DFT results

Compound & Space group & System & Method & Remark & Result & measured \\
\hline
AgPdSn2 & P-3m1 & - & PBE & - & calculated energy band gap 0.00 eV & - \\
SiC & P-6m2 & - & LDA & without LO-TO splitting & highest optical phonon frequency at Γ 1020 cm-1 & SiC (3-layer polytype, F-43m): highest zone-centre phonon 795 cm⁻¹ (Raman) \\
gamma-titanium monoaluminide & P4/mmm & uniaxial strain ∥ [110]: +1% & PBEsol & - & mean lateral strain ε$_{lat}$ -0.325 % & - \\
trigonal MoNbCN & P3m1 & - & PET-OMat-S (machine-learned potential) & - & G$_{VRH}$ 167.9 GPa; Young's modulus E in the Hill approximation 425.5 GPa; elastic constant C$_{11}$ 473.0 GPa; elastic constant C$_{12}$ 181.2 GPa; elastic constant C$_{13}$ 209.0 GPa; elastic constant C$_{33}$ 622.7 GPa & - \\